Q: What does HSE06 hybrid DFT give for MgAl2O4 (space group I41/amd)?
A: The calculated largest energy gap near the Fermi level is 7.213 eV and the calculated HOMO-LUMO gap is 7.213 eV.

Q: What does PBE0 give for Ca4In8O15N (space group P1) (remark: doubtful)?
A: The calculated largest energy gap near the Fermi level is 2.697 eV.

Q: What does DFT (PBEsol) give for a S_O center (site 1 of 2) in ZnTa2O6 (space group P42/mnm) (dopant: S, 8.33%)?
A: The calculated largest energy gap near the Fermi level is 2.273 eV and the calculated HOMO-LUMO gap is 2.273 eV.
In experiments on undoped ZnTa2O6 (Pbcn), the band gap is 4.36 eV.

Task: estimate the HLE17 result for HfBr2I2 (space group P2/c).
Answer: calculated largest energy gap near the Fermi level 2.483 eV and calculated HOMO-LUMO gap 2.483 eV

Q: What does HSE06 hybrid DFT give for SrNi4O8 (space group R-3m)?
A: The calculated largest energy gap near the Fermi level is 1.403 eV, the calculated HOMO-LUMO gap is 1.403 eV and the largest on-site spin moment is 1.728 μB.

Task: estimate the TPSS result for CaCuPtO4 (space group Imma).
Answer: calculated largest energy gap near the Fermi level 0.389 eV and calculated HOMO-LUMO gap 0.389 eV

Q: What does DFT (PBEsol) give for MgPt3O6 (space group Cmmm)?
A: The calculated largest energy gap near the Fermi level is 0.361 eV and the calculated HOMO-LUMO gap is 0.361 eV.

Task: estimate the HISS result for a neutral v_Al center in InAl2NP2 (space group Imm2) (periodic cell with 30 atoms).
Answer: calculated largest energy gap near the Fermi level 0.998 eV, calculated HOMO-LUMO gap 0.998 eV, total spin magnetic moment of the cell 1 μB and largest on-site spin moment 0.443 μB

Q: What does DD-RSH-CAM give for TiGe3O8 (space group P2/m)?
A: The calculated largest energy gap near the Fermi level is 4.548 eV and the calculated HOMO-LUMO gap is 4.548 eV.

Q: What does HSE06 hybrid DFT give for Bi substituting for Ge in Ga2Ge2O7 (space group P21/c) (1 in 8)?
A: The calculated largest energy gap near the Fermi level is 1.623 eV, the calculated HOMO-LUMO gap is 1.477 eV, the total spin magnetic moment of the cell is 1 μB and the largest on-site spin moment is 0.264 μB.

Q: What does HSE06 hybrid DFT give for a N_O center in TiVO3 (space group R-3) (on 1 of 24 sublattice sites) (remark: doubtful)?
A: The calculated largest energy gap near the Fermi level is 0.782 eV.

Q: What does GW (G0W0 from r2SCAN) give for TaNbO5 (space group C2)?
A: The calculated largest energy gap near the Fermi level is 4.331 eV and the calculated HOMO-LUMO gap is 4.331 eV.

Task: estimate the PBE0-1/3 result for a neutral v_O center (site 2 of 2) in LaBiAl2O6 (space group R3) (periodic cell with 40 atoms).
Answer: calculated largest energy gap near the Fermi level 3.575 eV and calculated HOMO-LUMO gap 3.575 eV

Task: estimate the HSE06 hybrid DFT result for Sn substituting for Ge in Ba2GeSe4 (space group P21/m) (1 in 4).
Answer: calculated largest energy gap near the Fermi level 2.389 eV and calculated HOMO-LUMO gap 2.389 eV

Q: What does DD-RSH-CAM give for a Sc_Cu center in CuSiO3 (space group Pmma) (dopant: Sc, 12.5%) (remark: not the ground state; doubtful: the moment doesn't fit the electron count, so bands are partly filled on this k-mesh)?
A: The calculated largest energy gap near the Fermi level is 6.027 eV, the calculated HOMO-LUMO gap is 0.000 eV, the total spin magnetic moment of the cell is 6.5 μB and the largest on-site spin moment is 0.892 μB.
As measured, undoped CuSiO3 (dehydrated dioptase, R-3) has a band gap of 3.52 eV (powder, 300 K, UV-VIS reflectance).

Q: What does ωB97X give for a Na_Ba center (6-fold site) in palmierite-type Ba3V2O8 (on 1 of 6 sublattice sites)?
A: The calculated largest energy gap near the Fermi level is 4.911 eV, the calculated HOMO-LUMO gap is 0.000 eV, the total spin magnetic moment of the cell is 1 μB and the largest on-site spin moment is 0.357 μB.
As measured, undoped Ba3V2O8 (rhombohedral, R-3m) has an optical gap of 4.0 eV (fundamental absorption boundary, optical absorption).